According to MACE-MPA-0 (machine-learned potential), W6Nb (C2/m) has a cell volume per atom of 16.3 A^3/atom.
At the DFT (PBEsol) level, Au3Ag2MgSc (C2) shows a Debye temperature derived from elastic moduli of 204.2 K.
According to DFT-LDA, Al2Ga5InAs8 (C2) (P = 1.5 GPa) has a calculated energy gap of 0.56 eV.
At the r²SCAN+D3(BJ) level, Sn3Pt2Se10 (P-3m1) (+2% biaxial strain in the (0001) plane) shows a cell volume per atom of 24.3 A^3/atom.
According to RS-DDH, FeNaF6 (R-3) has a total magnetic moment per atom of 0.38 μB/atom.
At the DFT-LDA level, L10 NiPt (P4/mmm) shows a total magnetic moment per atom of 0.37 μB/atom. Experiment gives Ni0.5Pt0.5 (alloy, Fm-3m) a saturation moment per atom of 0.22 μB (average moment per atom).
At the r2SCAN meta-GGA level, MgHgGe2P4 (I-4) (-2.4% uniaxial strain along [001]) shows a harmonic average of the effective mass of holes over crystal directions of 0.274 mₑ, an optical transition energy (median) of 4.010 eV, a strain energy of 2.387 meV/atom and a σ (uniaxial, tension positive) of -1.347 GPa.
According to DFT-LDA, CoPtGeSi (P4mm) (remark: without LO-TO splitting) has a highest phonon wavenumber at q = 0 (without LO–TO splitting) of 382 cm⁻¹.